Formula; Symmetry; System; measured; Theory; Remark; Result
rock-salt TiC; Fm-3m; (001) surface, 4.3 Å film; -; GGA-PBEsol; -; "average nearest-neighbor distance ⟨dNN⟩ 2.086 angstrom; extent of the slab's atomic coordinates along the surface normal 2.154 angstrom; smallest interatomic separation 2.086 angstrom"
ordered In0.8Ga0.2Sb0.6As0.4; Cm; -; -; GGA-PBEsol; -; computed band gap 0.00 eV
CoPt2Ni; P2/m; neutral V_Pt defect (site 1 of 2), supercell of 32 atoms; -; GGA-PBEsol; -; "average outward breathing displacement of the defect's nearest neighbours -0.054 angstrom; maximum host-atom displacement 0.067 angstrom"
Zr4TiC5; C2/m; (100) surface, 4.7 Å film; -; r²SCAN; -; vacuum work function 3.77 eV
Sn8Sb4BrCl3; R-3m; -; -; GGA-PBE; -; "calculated density 5.411 g cm⁻³; average nearest-neighbor distance ⟨dNN⟩ 3.105 angstrom; a-axis lattice constant 8.970 angstrom; unit cell dimension c 21.45 angstrom; mean separation ⟨d⟩ between chlorine and its 6 closest neighbors 3.216 angstrom; mean separation ⟨d⟩ between bromine and its 6 closest neighbors 3.240 angstrom"
(101)-oriented BaRu2P2 surface; I4/mmm; 3.8 Å thick film; -; GGA-PBEsol; -; "average nearest-neighbor distance ⟨dNN⟩ 2.468 angstrom; extent of the slab's atomic coordinates along the surface normal 2.542 angstrom; smallest interatomic separation 2.239 angstrom"
VMn3O8; R-3m; -; -; GGA-PBE; -; magnetic moment per atom 0.83 μB/atom
nickel disilicide; Fm-3m; -; formation enthalpy = -87 kJ/mol; GGA-PBE; doubtful: it includes the strain energy of another functional's geometry; formation energy -0.34 eV/atom
ordered In0.8Al0.2P; R3m; -; In0.8Al0.2P (P63mc): band gap = 1.8 eV (nanostructure, 300 K, broad cathodoluminescence peak assigned to the shell); PBE+D3(BJ); -; "computed largest eigenvalue gap in the neighborhood of the Fermi level 1.051 eV; computed occupied-unoccupied gap 1.051 eV"
MgSnGe2O4; -; 2D slab; -; SCAN; doubtful; electron affinity (EA) 2.67 eV
(11-20)-oriented PdNiSi4 surface; R-3m; 3.9 Å thick film; -; GGA-PBEsol; -; density of states N(E) averaged over approximately EF ± 0.2 eV 0.373 states/eV per atom
germanium nitride; I-43d; -; Ge3N4 (phase not stated): formation enthalpy = -63 kJ/mol; SevenNet-0 (machine-learned potential); -; formation energy -0.06 eV/atom
NbWSe4; P-6m2; -; -; r²SCAN+rVV10; -; "a-axis lattice constant 3.381 angstrom; unit cell dimension c 12.99 angstrom"
(100)-oriented tetragonal zirconium dioxide surface; -; 3.6 Å thick film; ZrO2 (tetragonal, P42/nmc): mean surface energy = 0.9 J/m² (powder, nanostructure, surface enthalpy, nanocrystalline, area from XRD crystallite size, oxide melt solution calorimetry); PET-MAD-S 1.6 (machine-learned potential); -; γ_surf 1.06 J m-2
Mo3WSe12; P4; -; -; r²SCAN+rVV10; -; computed band gap 0.37 eV
(110)-oriented ordered PbS0.5Se0.5 surface; P4/mmm; 12.0 Å thick film; -; r²SCAN; -; electron affinity (EA) 3.16 eV
Na2Li2B2O5; P1; -; -; LDA; doubtful: it includes the strain energy of another functional's geometry; E_mix (ref. Na4B2O5 and Li4B2O5, both C2/c) 9.848 meV atom⁻¹
TiSn3Se8; P2/m; -; -; LDA; -; density of states N(E) averaged over approximately EF ± 0.4 eV 0.409 states/eV per atom
(110)-oriented C1b MnPtSb surface; -; 6.6 Å thick film; -; GGA-PBE; -; vacuum work function 4.54 eV
Cs2SnBr5Cl; I4mm; -; -; PET-OMat-S (machine-learned potential); -; formation energy -1.46 eV/atom
Ge2Sb2Te5; Cm; (010) surface, 6.0 Å film; -; GGA-PBEsol; -; electron affinity (EA) 3.94 eV
potassium hexabromoselenate; I4/mmm; -; -; HSEsol; -; computed band gap 2.51 eV
SnGe6C; P3m1; neutral V_Sn defect, supercell of 32 atoms; -; GFN1-xTB (tight binding); -; density of states N(E) averaged over approximately EF ± 0.4 eV 0.281 states/eV per atom
AuAlSe2; Pmn21; sheet, 1 layer; -; PBE+D3; doubtful; ionisation energy 5.18 eV
ordered BeSe0.75S0.25; P-43m; -; -; GGA-PBE; -; "average high-frequency dielectric constant 5.835; orientationally averaged refractive index in the long-wavelength limit 2.416; birefringence n∥ − n⊥ relative to the optic axis 0.000"
HfTaS2Te2; P2/m; 2D slab, 1 ML; -; PBE+D3(BJ); -; density of states N(E) averaged over approximately EF ± 0.2 eV 0.514 states/eV per atom
ordered Hf0.25Zr0.25Ti0.5Si2; C222; neutral V_Ti defect, 36-atom cell, μi = μi(pure element); -; GGA-PBEsol; -; defect formation energy 4.38 eV
(001)-oriented orthorhombic lanthanum scandate surface; Pnma; 11.3 Å thick film; -; GGA-PBE; -; electron affinity (EA) 1.67 eV
ordered Sn0.5Si4.5C; P3; -; -; GGA-PBE; -; computed band gap 0.63 eV
Cd2SeTe; Cm; -; -; HSE06@PBE; -; computed band gap 0.92 eV
CsKAgBiBr6; F-43m; -; -; PBEsol+D3; -; computed band gap 1.05 eV
rhombohedral molybdenum disulphide; -; 2D slab, 2L; MoS2 (2H monolayer, P63/mmc): ionisation energy = 6.02 eV (monolayer, UPS); r²SCAN; doubtful; ionisation energy 5.51 eV